1. Mn3GeC [Pm-3m], Ge-site Sn, 1 in 7: DFT-PBEsol lattice parameter a 3.757 Å, average distance from the impurity site to the 12 nearest atoms 2.710 Å, relative change in mean atomic volume 1.134 %
2. TiMnTe4 [P-3m1], neutral Ti monovacancy, 24-atom cell: HISS total spin moment ms of the cell 11.33 Bohr magnetons, maximum site-projected spin moment 4.131 Bohr magnetons
3. corundum-type V2O3 [R-3c], Pt substituting for V, 1 in 16: DFT-PBEsol density of states N(E) averaged over approximately EF ± 0.4 eV 0.581 states/eV per atom, spin polarization around the Fermi energy 16.28 %, total spin moment ms of the cell 14.36 Bohr magnetons, maximum site-projected spin moment 1.064 Bohr magnetons
4. AgAlS2 [P3m1], Ag-site Sb, 1 in 9: DFT-HSE06 computed maximum gap around the Fermi energy 0.834 eV, computed ε(lowest unoccupied) − ε(highest occupied) 0.665 eV, total spin moment ms of the cell 2 Bohr magnetons, maximum site-projected spin moment 0.753 Bohr magnetons [measured: undoped AgAlS2 (I-42d): band gap = 3.19 eV (single crystal, 300 K, thermoreflectance)]